Computed values

Ga2AlInAs2Bi2 in Pm, monoclinic / DFT-PBEsol / average distance from Bi to its 4 nearest neighbors: 2.719 Å
Te5Se in C2, monoclinic / r2SCAN+D3(BJ) / bulk modulus: 22 GPa
Al6YLa in P-6m2, hexagonal / SCAN / DOS near EF (about ±0.4 eV): 0.315 states/eV per atom
silicon carbide in R-3m, rhombohedral / DFT-HSE06 / computed bandgap energy: 1.16 eV [experiment: SiC (8-layer polytype, P63mc): band gap = 2.8 eV (optical)]